First-principles data

Compound; Space group; Method; Result; experimental value
tetragonal K₂AgAuH₆; #139; r²SCAN shifted to the HSE06 gap; "refractive index in the long-wavelength limit 2.37; high-frequency dielectric constant ε∞ 5.60; index of refraction at 589 nm 2.81; birefringence in the long-wavelength limit 0.412; birefringence at 589 nm 0.821; direct absorption edge (α = 1 μm⁻¹) 2.31 eV"; -
FrAmTe2; R-3m; r²SCAN+rVV10; "mean Bader basin volume V_Bader of Fr 45.5 Å^3; mean Bader basin volume V_Bader of Am 23.6 Å^3; mean Bader basin volume V_Bader of Te 49.1 Å^3"; -
K2MgMnF6; Fm-3m; r²SCAN+U shifted to the HSE06 gap; "refractive index in the long-wavelength limit 1.44; high-frequency dielectric constant ε∞ 2.07; index of refraction at 589 nm 1.45; reciprocal dispersive power 100; direct absorption edge (α = 1 μm⁻¹) 7.64 eV; computed blueshift of the absorption onset from the bandgap 1.92 eV"; -
lacunar spinel GaV₄Se₈; #216; hybrid DFT (HSE06); computed electronic band gap 0.41 eV; band gap 0.17 eV (cubic lacunar spinel, single crystal, 300 K, infrared reflectivity)
MgAg2Al; P4/mmm; DFT (r2SCAN); "ε″ (interband, 0.5 eV) 15; ε″ (interband, 0.75 eV) 8.9; ε″ (interband, 1 eV) 11; ε″ (interband, 1.25 eV) 25; ε″ (interband, 1.5 eV) 31; ε″ (interband, 2 eV) 29"; -
orthorhombic ZrPtAl₂; #62; DFT (r2SCAN); resistivity–mean free path product along the worst axis 113 ×10⁻¹⁶ Ω m²; -
rhombohedral Cs₄NaPa₃Se₈; #166; r²SCAN+rVV10; "⟨q_Bader⟩(Cs) 0.77 e; ⟨q_Bader⟩(Na) 0.86 e; ⟨q_Bader⟩(Pa) 2.05 e; ⟨q_Bader⟩(Se) -1.26 e"; -
rhombohedral Li₂PaPt₂; #166; DFT (r2SCAN); electronic density of states at the Fermi level N(EF) 0.66 per eV per atom; -